Within DD-r²SCANH with spin-orbit coupling, rhombohedral AuLuO2 in R-3m, rhombohedral is found to have an excess of the least direct gap over the band gap by DD-r2SCANH of 0.00 eV. Mn4Pd in I4/mmm was studied in r2SCAN meta-GGA, where its net magnetic moment equals 0.00 μB per atom. monoclinic Rb2Te5 in C2/m, monoclinic was studied in r2SCAN meta-GGA, where its density equals 4.74 g/cm³, its energy above competing phases equals -20 meV/atom and its cohesive energy equals 2.48 eV/atom. Within DFT (PBE), tetragonal MoHf in P4/nmm, tetragonal is found to have a bulk modulus of 151 GPa. monoclinic CrB2O4 in P2_1/c, monoclinic was studied in r²SCAN+U (remark: the magnetic order is undecided), where its largest atomic moment equals 3.14 μB, its magnetisation equals 0.68 T and its lead of parallel spins over the best other order equals 0.0 meV per magnetic atom. Within r²SCAN+U, cubic CoK2Cl6 in Fm-3m, cubic is found to have a density of 2.59 g/cm³, an energy above competing phases of 107 meV/atom and a states at Fermi level of 0.42 per eV per atom. Within r2SCAN meta-GGA, tetragonal Pb2AgSbTe4 in P4/mmm, tetragonal is found to have a density of 7.58 g/cm³, an energy above competing phases of 93 meV/atom, a cohesive energy of 2.73 eV/atom and a states at Fermi level of 0.22 per eV per atom. Within r2SCAN meta-GGA, hexagonal CuY2As2 in P6_3/mmc, hexagonal is found to have a volume of 21.0 Å³ per atom. Within DFT (PBE), hexagonal SnCaBa in P-62m, hexagonal is found to have a formation energy of -0.65 eV per atom. Within r2SCAN meta-GGA, hexagonal CuRbCN2 in P6_3/mmc, hexagonal (spin polarization neglected) is found to have a volume of 27.3 Å³ per atom. Within r2SCAN meta-GGA, tetragonal OsCoCaSi2 in I-4m2, tetragonal is found to have a density of 7.16 g/cm³, an energy above competing phases of -1 meV/atom, a cohesive energy of 5.42 eV/atom and a states at Fermi level of 0.60 per eV per atom. tetragonal Al8SmSr in P4/mmm, tetragonal was studied in the free ion's multiplets, where its free f ion's effective moment at 300 K equals 1.6 μB. Within r2SCAN meta-GGA, tetragonal Mn2Hf3 in I4/mmm, tetragonal is found to have a net magnetic moment of 0.00 μB per atom. ferruccite (NaBF4) in Cmcm was studied in r2SCAN meta-GGA, where its volume equals 11.6 Å³ per atom. When it is measured, the volume is 12.11 Å³/atom (diffraction). Within r²SCAN+rVV10, GdBO3 in P21/c is found to have a volume of 11.7 Å³ per atom. In the lab, GdBO3 (P63/mmc) shows a volume of 12.60 Å³/atom (diffraction). orthorhombic AlLiTe2 in Pna2_1, orthorhombic was studied in r²SCAN+rVV10, where its calculated least direct gap equals 2.90 eV.